[PBEsol] BaAu5 (P6/mmm): V/N = 22.4 Å^3/atom [experimental value: volume = 21.23 Å³/atom (diffraction)]
[r²SCAN] CdZn3Se4 (Pmm2), Li substituting for Zn (site 2 of 2), 1 in 12 (remark: doubtful): substitutional energy = 0.21 eV
[r²SCAN] LaAg2Al2 (P4/nmm): V/N = 21.3 Å^3/atom
[LDA] LiBiF4 (I41/a), (101) surface, 4.8 Å film: valence band maximum below the vacuum level = 7.08 eV
[r²SCAN] monoclinic ZnP2, Br incorporated on the Zn sublattice (site 1 of 2), substituted fraction x = 1/16 (remark: doubtful: the moment doesn't fit the electron count, so bands are partly filled on this k-mesh): total magnetic moment per cell = 0.514 μ_B, maximum atom-resolved spin moment = 0.089 μ_B
[MACE-MPA-0 (machine-learned potential)] ZrTaRu (I4mm): V/N = 17.8 Å^3/atom
[BEEF-vdW] Ca5Ir3O12 (P-62m), B substituting for O (5-fold site), 1 in 24 (remark: doubtful: the average over energy may be far from the value at the Fermi level itself, and can even change the other way): DOS within ~0.4 eV of EF = 0.546 states/eV per atom
[mBEEF] Pt9In2Bi (P4/mmm), neutral Pt-on-In antisite, 24-atom cell: DOS within ~0.4 eV of EF = 0.787 states/eV per atom
[HSE06] LiUO3 (R3c), Hg substituting for Li, 1 in 8 (remark: doubtful): theoretical maximum gap around the Fermi energy = 1.781 eV
[r²SCAN] Ga3AlP2As2 (Amm2), Ge incorporated on the As sublattice, substituted fraction x = 1/8: unit-cell parameter a = 3.908 Å, b = 7.883 Å, c = 11.20 Å, mean distance between the dopant and its 4 nearest neighbours = 2.433 Å, per-atom volume change ΔV/V0 = 0.204 %
[LDA] HfSSe (P21/m), atomically thin sheet, 2L: valence band maximum below the vacuum level = 5.78 eV
[r2SCANh] BiSeO3Cl (P212121), neutral O vacancy (site 3 of 3), 24-atom simulation cell: theoretical maximum gap around the Fermi energy = 3.208 eV, theoretical gap between the highest occupied and lowest unoccupied levels = 3.208 eV